{"formula": "La2MnAlO6", "sg": "P4/mmm", "case": "at 10 GPa", "xc": "DFT (PBE)", "remark": "doubtful", "net spin moment [μ_B/atom]": 0.35}
{"formula": "tetragonal molybdenum diarsenide", "sg": "I4/mmm, No. 139", "xc": "r²SCAN+rVV10", "remark": "doubtful", "average electron speed at the Fermi level [10⁵ m/s]": 5.714}
{"formula": "hexagonal ordered Ge0.5Si0.5O2", "sg": "P63, No. 173", "case": "ε_biax = -3% in the (0001) plane", "xc": "DFT (PBE)", "calculated E_g (direct) [eV]": 4.340}
{"formula": "calcite-type ScBO3", "sg": "R-3c", "xc": "DFT (PBEsol)", "volume per atom [Å3/atom]": 9.9, "lab value": "volume 9.93 Å³/atom (diffraction)"}
{"formula": "ZnMn2Te4", "sg": "Fd-3m", "case": "+1.5% biaxial strain in the (111) plane, other dimensions held", "xc": "DFT (PBE)", "remark": "doubtful", "strain energy E_s [meV/atom]": 3.477}
{"formula": "YCuNi4", "sg": "Cmmm", "xc": "r2SCAN meta-GGA", "remark": "doubtful: it includes the strain energy of another functional's geometry", "ΔE_f [eV/atom]": -0.27}
{"formula": "vanadium chromium fluoride VCrF6", "case": "nanosheet", "xc": "HSE06 hybrid DFT", "net spin moment [μ_B/atom]": 0.62}
{"formula": "Hf2ZrO6", "sg": "Immm", "case": "at 6 GPa", "xc": "HSE06@PBE", "calculated E_g (direct) [eV]": 5.563}
{"formula": "cubic perovskite strontium stannate", "xc": "GLLB-SC", "electron effective mass [m_0]": 0.24}
{"formula": "tetragonal Ti2ZrCN2", "sg": "I4/mmm, No. 139", "xc": "DFT-LDA", "electronic density of states near the Fermi level (within about 0.2 eV) [states/eV per atom]": 0.389}
{"formula": "Cd4S3Se", "sg": "P-43m", "case": "+2% uniaxial strain along [110]", "xc": "DFT (PBE)", "density [g/cm³]": 4.779, "mean nearest-neighbour (NN) spacing [Å]": 2.590, "smallest first-neighbour distance of cadmium [Å]": 2.579, "longest Cd–X distance (X = first-shell neighbor) [Å]": 2.669, "mean transverse normal strain [%]": -0.702}
{"formula": "monoclinic vanadium chromium oxide V3CrO8", "sg": "C2/m, No. 12", "xc": "DFT (PBE)", "calculated bandgap energy [eV]": 0.00}
{"formula": "In2Si2O7", "sg": "C2/m", "case": "+1.5% biaxial strain in the (100) plane", "xc": "PBE+D3(BJ)", "strain energy E_s [meV/atom]": 3.421, "avg. in-plane stress (+ = tension) [GPa]": 2.929}
{"formula": "cubic intermetallic MoTi", "sg": "Pm-3m, No. 221", "xc": "DFT (PBEsol)", "density [g/cm³]": 7.813, "mean nearest-neighbour (NN) spacing [Å]": 2.708, "a-axis length [Å]": 3.127, "average distance from the Mo site to its 8 nearest neighbors [Å]": 2.708}
{"formula": "hexagonal ordered W0.5Mo0.5Te2", "sg": "P-6m2, No. 187", "xc": "rev-vdW-DF2", "remark": "without LO-TO splitting", "highest optical phonon frequency at Γ [cm⁻¹]": 282}
{"formula": "Pb2SnTiO6", "sg": "Pmm2", "xc": "MACE-MPA-0 (machine-learned potential)", "lowest zone-center optical phonon frequency (negative if imaginary) [cm⁻¹]": 42.04}